Simulation summary

[DFT (PBEsol)] lithium chloride (No. 194): mean atomic volume = 19.2 A^3/atom; vs lab value: LiCl (Fm-3m): volume = 17.00 Å³/atom (diffraction)
[PET-OMAD-S+D3(BJ) (machine-learned potential)] Sr₄Se₂BrCl₃ (No. 8) (remark: doubtful: it relaxed to a cell whose proportions differ from the given one's by over 8%): mean atomic volume = 28.2 A^3/atom
[SevenNet-0 (machine-learned potential)] BaIrGe (P4/nmm), +1.5% biaxial strain in the (001) plane: mean atomic volume = 29.8 A^3/atom
[HSE06 hybrid DFT] PdNiSn₄ (No. 123): mean atomic volume = 21.3 A^3/atom
[OFR2] In₃AsSb₂ (No. 164): mean atomic volume = 25.8 A^3/atom
[vdW-DF-cx] layered LiMoO2 (R-3m): mean atomic volume = 9.0 A^3/atom
[MACE-MPA-0 (machine-learned potential)] Y₂Au₂Te (No. 38): mean atomic volume = 27.0 A^3/atom
[HSE06+D3(BJ)] TiTeS₂ (No. 31): mean atomic volume = 19.6 A^3/atom
[HSE06 hybrid DFT] Nb₅Mo₃ (No. 123), biaxially strained by +2% in the (100) plane: mean atomic volume = 17.2 A^3/atom
[r2SCAN meta-GGA] LiCu₃TiTe₄ (No. 215): mean atomic volume = 25.1 A^3/atom
[DFT (PBEsol)] SrMg₂Bi₂ (No. 139), biaxially strained by -1% in the (001) plane: mean atomic volume = 29.9 A^3/atom
[DFT (PBEsol)] RbScF₂Br₂ (No. 123): mean atomic volume = 24.7 A^3/atom